First-principles data

LaAl2Ge2 [P-3m1] by SevenNet-l3i5 (machine-learned potential) -> volume 23 Å3/atom; vs expt.: volume = 22.43 Å³/atom (diffraction)